Comparing methods with experiment: bulk modulus

CrN2 (P63/mmc). Calculations give 341.4 GPa with PET-OMat-S (machine-learned potential), 345 GPa with r²SCAN, 352.6 GPa with GGA-PBEsol and 319 GPa with GGA-PBE. In the lab it is 286 GPa (in situ high-pressure X-ray diffraction).

troilite FeS. Calculations give 90 GPa with r2SCAN+rVV10 and 84.9 GPa with r²SCAN. Measurements give 82 GPa (troilite, single crystal, 298 K, DAC XRD compression).

CaGeO3 wollastonite (P-1). Calculations give 88 GPa with r²SCAN. Experiment gives 82 GPa (wollastonite).

tetragonal BaFe2As2 (I4/mmm). Calculations give 76 GPa with GGA-PBEsol. Experiment gives 65.7 GPa (tetragonal ThCr2Si2-type, 300 K, high-pressure synchrotron powder XRD).

Mo2Ga2C (P63/mmc). Calculations give 148.1 GPa with SevenNet-l3i5 (machine-learned potential), 135.8 GPa with PET-OMAD-S (machine-learned potential), 175.9 GPa with HSE, 157.5 GPa with PET-MAD-S 1.6 (machine-learned potential), 169.1 GPa with GGA-PBEsol, 166 GPa with r²SCAN, 149.8 GPa with GAM and 188.1 GPa with HISS. Measurements give 139 GPa (synchrotron X-ray diffraction in a diamond anvil cell).

L21 Cu2MnAl. Calculations give 144 GPa with GGA-PBEsol and 131 GPa with r²SCAN. In the lab it is 109.9 GPa (300 K, from the elastic constants measured by Michelutti et al.).

coccinite (HgI2). Calculations give 15 GPa with r2SCAN+rVV10, 8.61 GPa with MACE-MPA-0+D3(BJ) (machine-learned potential), 17.66 GPa with DFT-LDA, 13.93 GPa with rev-vdW-DF2, 17.39 GPa with rVV10 and 13.76 GPa with r2SCAN+D3(BJ). Experiment gives 14.83 GPa (tetragonal, 293 K, isothermal, Hill average of single-crystal elastic constants, ultrasonic pulse) and 15.08 GPa (tetragonal, 293 K, adiabatic, Hill average from single-crystal constants, ultrasonic pulse).

TlSe (I4/mcm). Calculations give 34.96 GPa with DFT-LDA. Measurements give 26.8 GPa (TlSe type (TlSe I), polycrystal, 298 K, high-pressure X-ray diffraction).